DFT results

1. TaN(100) (Fm3̄m) on a CdS(112̄0) (P6₃mc) substrate: r²SCAN+rVV10 smallest cross-interface atomic separation 2.56 Å, interface dipole -1.52 eV
2. Si(111) (Fd3̄m) on a Sc₂Si₂O₇(010) (C2/m) substrate, lattice match 3: r²SCAN+rVV10 smallest cross-interface atomic separation 1.75 Å
3. Fm-3m K2Te(110) on Ama2 Sr2SnS4(100), fit 2: r²SCAN+rVV10 with HSE06 band edges valence band offset of K₂Te with respect to Sr₂SnS₄ 1.75 eV, conduction band offset of K₂Te with respect to Sr₂SnS₄ 0.948 eV
4. Zn0.125Cd0.1875Mg0.6875S/Hg0.0625Mg0.9375S0.625Se0.375 on Hg0.3125Mg0.6875S(001): HSE06+SOC conduction band offset of Hg₀.₀₆₂₅Mg₀.₉₃₇₅S₀.₆₂₅Se₀.₃₇₅ with respect to Zn₀.₁₂₅Cd₀.₁₈₇₅Mg₀.₆₈₇₅S -0.0425 eV, valence band offset of Zn₀.₁₂₅Cd₀.₁₈₇₅Mg₀.₆₈₇₅S with respect to Hg₀.₀₆₂₅Mg₀.₉₃₇₅S₀.₆₂₅Se₀.₃₇₅ -0.261 eV, computed bandgap of Zn₀.₁₂₅Cd₀.₁₈₇₅Mg₀.₆₈₇₅S 3.68 eV, computed bandgap of Hg₀.₀₆₂₅Mg₀.₉₃₇₅S₀.₆₂₅Se₀.₃₇₅ 3.37 eV
5. rock-salt columbium carbide (Fm3̄m, #225): DFT-r2SCAN mean atomic volume 11.3 Å3/atom; vs experimental value: volume = 11.16 Å³/atom (diffraction)
6. LaInO₃(100) (Pnma) on a BaTiO₃(110) (P4mm) substrate: r²SCAN+rVV10 interfacial work of separation 2.63 J m⁻², smallest cross-interface atomic separation 1.98 Å, interface dipole -0.186 eV
7. ThO₂(111) (Fm3̄m) on a GaP(111)B (F4̄3m) substrate, lattice match 2: r²SCAN+rVV10 interfacial work of separation 0.926 J m⁻², smallest cross-interface atomic separation 1.83 Å, interface dipole -0.666 eV
8. Pr₂O₂S(0001) (P3̄m1) on a ZrS₂(0001) (P3̄m1) substrate: r²SCAN+rVV10 interfacial work of separation 0.394 J m⁻², smallest cross-interface atomic separation 2.84 Å, interface dipole -0.400 eV